First-principles data

We ran DFT-r2SCAN on As7 Re3 (space group Im3̄m) and found that its density is 10.58 g/cm³, its energy above competing phases is 29 meV/atom, its cohesive energy is 4.35 eV/atom and its states at Fermi level is 0.59 per eV per atom. When the (001) surface of CaRh2P2 (space group I4/mmm) is calculated with DFT-r2SCAN, the surface energy is 0.99 J/m2. We ran optB86b-vdW on Ga1 Na1 P2 S6 (space group P312) and found that its computed band gap is 1.44 eV. When In₂PSb under −2% strain is calculated with golden rule with model ε(q) on k·p from HSE with spin-orbit coupling, exact exchange interpolated by composition, the log10 of the direct electron Auger coefficient Cn is -26.64 cm⁶/s and the log10 of the direct hole Auger coefficient Cp is -26.15 cm⁶/s. We ran vdW-DF3-opt2 on As4 Cl1 Na1 O6 (space group P6/mmm) and found that its volume is 17.3 Å³/atom. We ran our DFT code (r2SCAN) on ZnTe–CdTe alloy (15% CdTe) doped with P to 10^17 cm⁻³ and grown at 1000 °C at anion share 0 and found that its log10 of the holes per cm³ is 17.75 and its supersaturation is -1.46 eV. We ran VASP (PBEsol) on WSe₂–WS₂ alloy (40% WS₂) doped with Ta to 10^20.7 cm⁻³ and grown at 1100 °C at anion share 0.6 and found that its log10 of the holes per cm³ is 20.70 and its supersaturation is -0.327 eV. When LaCO (space group C2/m) (compare: mixture) is calculated with DFT (LDA), the volume in LDA is 16.31 Å³ per atom and the formation energy in LDA is -2.010 eV per atom. Measurements on it find a formation enthalpy of -1339 kJ/mol for La2O2C2 (CO equilibrium pressure over La2O3 + C). When MoSe₂ doped to 10^20.67 cm⁻³ with niobium and grown at 1100 °C with the anion chemical potential a fraction 0.7 of the way from the anion-poor to the anion-rich limit is calculated with VASP (PBEsol with hybrid band edges), the log10 of the holes per cm³ is 20.67, the acceptor level is 0.147 eV, the log10 of the solubility per cm³ is 20.77 and the supersaturation is -0.0627 eV. We ran our DFT code (PBEsol) on Si: silicon with 2 Na and 1 H added, and 1 Si removed, in charge state −1, structure 4443df and found that its energy from the start is 0.45 eV. When Li2 S3 Sn1 (space group Imm2) is calculated with the study of doping limits (r2SCAN+rVV10, against HSE06's band edges), the p-type doping limit above the valence-band top is 0.61 eV, the n-type doping limit below the conduction-band bottom is -0.20 eV and the lower doping limit is -0.20 eV. When B2 O10 Rb2 Si3 (space group I2₁2₁2₁) is calculated with DFT-HSE06, the computed least direct gap is 6.73 eV. We ran r2SCAN+rVV10 on C1 Pa1 (space group P4/mmm) and found that its volume is 19.0 Å³/atom. We ran DFT-PBE on the dimerized surface (F-Si(O)-O-Si-H) and found that its strain and crowding energy is 0.60 eV per dimer. We ran r2SCAN+rVV10 on the Ba1 Na2 Te2 (0001) surface (space group P3̄m1) and found that its surface energy is 0.28 J/m2. We ran r2SCAN+rVV10 on the Mo1 Rh1 Zr2 (111) surface (space group Fm3̄m) and found that its work function is 3.93 eV. When rock-salt PdH is calculated with the RPA on formation and cohesion (on PBEsol's orbitals), the formation energy by the RPA is 0.00 eV per atom and the cohesive energy by the RPA is 2.94 eV per atom. In experiments on it, the cohesive energy is 3.29 eV per atom. We ran DD-r2SCANH on O9 Si2 V2 (space group P3m1) and found that its excess of the least direct gap over the band gap by DD-r2SCANH is 0.02 eV. When Cu5TeCl3 (space group R3m) is calculated with r2SCAN+rVV10, the formation energy is -0.24 eV/atom. We ran r2SCAN+U on Mn8 O21 Sr8 (space group P2/m) and found that its density is 5.40 g/cm³ and its energy above competing phases is 15 meV/atom. When GaSb incorporating 10% GaAs and 10^18.85 zinc atoms per cm³, grown at 400 °C with anion share 0.7 under a hydrogen pressure of 10^−1 bar and subsequently heat-treated at 400 °C is calculated with HSE (33% exact exchange) with Kumagai-Oba correction, the acceptor level is 0.0119 eV. We ran r2SCAN+rVV10 on Cu2 S5 Si2 (space group C2) and found that its density is 3.45 g/cm³, its energy above competing phases is 29 meV/atom and its cohesive energy is 4.29 eV/atom. We ran DFT-HSE06 on Hf2 N2 S1 (space group Immm) and found that its computed least direct gap is 3.20 eV. When LiAlS2 (space group P1) is calculated with DD-RSH-CAM, the computed band gap is 5.21 eV. We ran r2SCAN+rVV10 on Bi2 Cs3 Y1 (space group Ibam) and found that its net magnetic moment is 0.00 μB/atom. We ran a hydrogen-like model (on r2SCAN+rVV10's band mass) on a Li-for-Be substitution in Be3 I2 Te2 (space group I4̄2d) (remark: a hydrogen-like estimate) and found that its dopant acceptor level above the valence-band top is 0.18 eV and its defect's deepest level, from the nearer band edge is 0.18 eV. When C1 In2 O5 (space group Cm) is calculated with QSGW, the computed band gap is 4.63 eV. When Br1 Ga1 Se3 Zn2 (space group P1) is calculated with DFT (LDA), the volume is 23.3 Å³/atom. We ran r2SCAN+U on Ba2 Mn1 O6 Te1 (space group Fm3̄m) and found that its net magnetic moment is 0.00 μB/atom. When Zn3Be2Te5 (space group C2) is calculated with DFT-HSE06, the formation energy is -0.56 eV/atom. We ran VASP (PBEsol) on MgTe with 17% ZnTe, doped with 10^15.6 cm⁻³ N, grown at 600 °C with anion share 0.7 and 10^0 bar of hydrogen, annealed at 600 °C and found that its log10 of the holes per cm³ is 15.51 and its supersaturation is -0.0875 eV. When BaHF (space group P-62m) is calculated with DFT-HSE06, the computed band gap is 4.53 eV.